Computed values

Formula & Space group & System & experimental value & Method & Remark & Result \\
\hline
monoclinic As$_{4}$N$_{3}$F$_{3}$ & C2/m, monoclinic & - & - & SevenNet-0 (machine-learned potential) & - & formation enthalpy -0.34 eV/atom \\
ordered In$_{0.5}$Ga$_{0.5}$S$_{0.5}$Se$_{0.5}$ & - & atomically thin sheet & - & DFT (PBE) & - & computed E$_{gap}$ 1.34 eV \\
Sn2HfRuO6 & C2/m & - & - & MACE-MPA-0 (machine-learned potential) & - & formation enthalpy -1.86 eV/atom \\
hcp Ru & - & - & - & vdW-DF-cx & - & near-Fermi-level density of states (DOS, window half-width ≈ 0.2 eV) 0.773 states/eV per atom; average electron speed at the Fermi level 6.989 10⁵ m/s \\
orthorhombic MnFe$_{2}$Co$_{4}$Ni$_{5}$ & Pmmm, orthorhombic & +2.4% uniaxial strain parallel to [001] & - & vdW-DF & - & net spin moment 1.38 μB/atom \\
rhombohedral GaAlNSb & R3m, rhombohedral & - & - & TPSS & doubtful: it includes the strain energy of another functional's geometry & formation enthalpy -0.10 eV/atom \\
trigonal HfTiVN$_{3}$ & P$\bar{3}$m1, trigonal & - & - & DFT (PBEsol) & - & formation enthalpy -1.66 eV/atom \\
tetragonal Ni$_{9}$Al$_{2}$Ge & P4/mmm, tetragonal & - & - & r2SCAN meta-GGA & - & maximum local spin moment 0.375 μ_B \\
lithium niobate-type ZnGeO$_{3}$ & - & - & - & GLLB-SC & - & CBM effective mass 0.25 m₀ \\
rhombohedral Ca$_{2}$LaFeO$_{6}$ & R$\bar{3}$, rhombohedral & at the lattice parameters of Sr$_{2}$LaFeO$_{6}$ & - & DFT (PBE) & - & net spin moment 0.30 μB/atom \\
trigonal TiO$_{2}$ & P3$_{1}$21, trigonal & - & TiO2 (P42/mnm): volume 10.41 Å³/atom (diffraction) & DFT (PBEsol) & - & V/N 19.7 Å³/atom \\
hexagonal ordered Sn$_{0.25}$Ge$_{0.75}$ & P6$_{3}$mc, hexagonal & -0.5% isotropic strain within the (0001) plane & - & MACE-MPA-0 (machine-learned potential) & without LO-TO splitting & ω$_{max}$(Γ) 242 cm^-1 \\